Calculated properties

When InGaO<sub>3</sub> (space group Cmc2<sub>1</sub>) (under biaxial strain of -1% in the (010) plane) is calculated with SevenNet-l3i5+D3(BJ) (machine-learned potential), the atomic volume is 12.7 Å^3/atom. In the lab, unstrained InGaO3 (P63/mmc) shows a volume of 11.42 Å³/atom (diffraction).

We ran v2-sregTM on NbW<sub>2</sub>Mo<sub>4</sub> (space group C2/m) (+1.6% uniaxial strain parallel to [001]) and found that its electronic DOS in a window of about ±0.2 eV centered on the Fermi energy is 0.493 states/eV per atom.

When Ca<sub>3</sub>TaO<sub>6</sub> (space group C2/m) (+4.5% (100) biaxial strain, out-of-plane dimension fixed) is calculated with r2SCAN, the electronic DOS in a window of about ±0.2 eV centered on the Fermi energy is 0.916 states/eV per atom, the energy difference ΔE with respect to the unstrained lattice is 44.59 meV/atom and the half-trace of the in-plane stress tensor (compression negative) is 10.73 GPa.

When Ag<sub>3</sub>TlZrS<sub>4</sub> (space group P-43m) (under biaxial strain of -0.5% in the (001) plane) is calculated with SevenNet-l3i5 (machine-learned potential), the atomic volume is 28.4 Å^3/atom.

When LaY2O4I (space group P4/mmm) is calculated with HSE06 (remark: doubtful: it includes the strain energy of another functional's geometry), the E<sub>f</sub> is -3.34 eV atom⁻¹.

When Zr<sub>2</sub>TiWSi<sub>4</sub> (space group Pm) (under biaxial strain of +0.75% in the (001) plane) is calculated with PET-OMat-S (machine-learned potential), the energy difference ΔE with respect to the unstrained lattice is 1.782 meV/atom and the half-trace of the in-plane stress tensor (compression negative) is 2.315 GPa.

We ran PBEsol on Na<sub>2</sub>WF<sub>6</sub> (space group Immm) and found that its electronic DOS in a window of about ±0.2 eV centered on the Fermi energy is 0.997 states/eV per atom, its Voigt–Reuss–Hill shear modulus is 33.38 GPa, its E<sub>Hill</sub> is 84.67 GPa, its polycrystalline Poisson's ratio ν (Hill average) is 0.268, its aggregate compressional wave velocity V<sub>P</sub> is 4.478 km s⁻¹ and its transverse acoustic velocity v<sub>T</sub> in polycrystalline form is 2.519 km s⁻¹.

When Hg<sub>2</sub>CaGe (space group Fm-3m) is calculated with PBEsol (remark: without LO-TO splitting), the ω<sub>max</sub>(Γ) is 170 cm^-1.

We ran r2SCAN on SrCaPd2Ga4Si2 (space group C2) and found that its E<sub>f</sub> is -0.61 eV atom⁻¹.

When YSeF (space group C2/m) is calculated with r2SCAN+D3(BJ), the B<sub>0</sub> is 68 GPa.

When CaCu<sub>4</sub>In (space group F-43m) (pressurized to 2 GPa) is calculated with PBEsol, the electronic DOS in a window of about ±0.2 eV centered on the Fermi energy is 0.457 states/eV per atom.

When a sheet of Mo<sub>2</sub>S<sub>2</sub>SeTe (in-plane strain: +0.8%, biaxial) is calculated with MGGAC, the absorbed-to-incident intensity ratio I<sub>abs</sub>/I<sub>0</sub> at 589 nm (free-standing film) is 7.151 % and the absorbed-to-incident intensity ratio I<sub>abs</sub>/I<sub>0</sub> at 193 nm (free-standing film) is 14.17 %.